DFT results

L10 FeNi (P4/mmm, #123), at 15 gigapascals | DFT (PBE) | volume per atom: 10.6 Å³/atom; vs experimental value: FeNi (P4/mmm) at ambient pressure: volume = 11.49 Å³/atom (diffraction)
ordered Ge0.9Si0.1 (I-4m2, #119), (001) in-plane biaxial strain of -2.4% | GFN1-xTB (tight binding) | volume per atom: 23.5 Å³/atom
Al5B2P7 (Imm2, #44), (001) in-plane biaxial strain of +3% | PET-OMat-S+D3(BJ) (machine-learned potential) | volume per atom: 18.0 Å³/atom
ordered In0.5Al0.5Bi (Amm2, #38) | DFT (r2SCAN) | volume per atom: 28.4 Å³/atom
InB2N3 (Fmm2) | DFT-LDA | volume per atom: 10.5 Å³/atom
monoclinic niobium ditelluride (C2/m, #12) | r2SCAN+D3(BJ) | volume per atom: 26.3 Å³/atom; vs experimental value: volume = 26.20 Å³/atom (diffraction)
TiTaWMo (Cmm2), +1.6% biaxial strain in the (010) plane | WC | volume per atom: 16.3 Å³/atom
ordered Hf0.5Zr0.5SSe (P-3m1, #164), uniaxially strained by +3% along [1-100] | PBE+D3(BJ) | volume per atom: 23.4 Å³/atom
NbGaS4 (R-3m, #166) | PET-MAD-S 1.6 (machine-learned potential) | volume per atom: 19.2 Å³/atom
Mg2AsI (P3m1, #156) | PET-OMat-S (machine-learned potential) | volume per atom: 27.3 Å³/atom
InSc2N3 (P-3m1, #164) | DFT-LDA | volume per atom: 11.3 Å³/atom
paraelectric lithium tantalate | SevenNet-l3i5 (machine-learned potential) | volume per atom: 11.0 Å³/atom; vs experimental value: LiTaO3 (R3c): volume = 10.57 Å³/atom (293 K, diffraction)